Simulation summary

GeZr3O8 (Pmmm), constrained to the HfZr3O8 lattice by vdW-DF-cx => calculated smallest direct gap 0.971 eV
Ru2GeSi (P21), -0.8% uniaxial strain along [010] by DFT-PBE (remark: doubtful: the gap is so narrow that the bands may be crossed or inverted) => calculated smallest direct gap 0.268 eV; vs observed: unstrained RuSi0.5Ge0.5 (alloy, P213): band gap = 0.2 eV (electrical transport)
zinc-blende SiGe by GW (G0W0 from PBE) => calculated smallest direct gap 2.246 eV
GaB3N2As2 (Pmm2) by DFT-r2SCAN => calculated smallest direct gap 1.205 eV
ZnTe (P63mc), ε_[11-20] = +1.5%, uniaxial by HSE06@PBE => calculated smallest direct gap 2.183 eV; vs observed: unstrained ZnTe (cubic, F-43m): band gap = 2.26 eV (300 K)
Li2HOCl (Pnma), (001) biaxial strain, ε = -1.2% by DFT-PBEsol => calculated smallest direct gap 5.196 eV
InGaAl2N4 (P3m1), (11-20) biaxial strain, ε = +2% by HSE06@PBE => calculated smallest direct gap 1.804 eV
wurtzite BAs by GW (G0W0 from PBEsol) => calculated smallest direct gap 2.939 eV; vs observed: BAs (F-43m): smallest direct gap = 4.12 eV (298 K, ellipsometry)